Computed values

Within r2SCAN+rVV10, beta-PbO (Pbcm) (at 1 GPa) is found to have a unit cell dimension a of 5.817 Å, a b lattice parameter of 5.425 Å, a unit-cell parameter c of 4.714 Å, a crystal density of 9.966 g/cm^3, a nearest-neighbor distance averaged over all atoms of 2.232 Å and a min. Pb–1NN distance of 2.232 Å. Experimentally, PbO (Pbcm) has a = 5.891, b = 5.489, c = 4.775 Å (diffraction, on the paper's own axes). Experimentally, PbO (β, Pbcm) at ambient pressure has a density of 9.45 g/cm³. Within r2SCAN, trigonal Cu7Si2 (P-3m1) is found to have a cell volume per atom of 11.8 Å3/atom.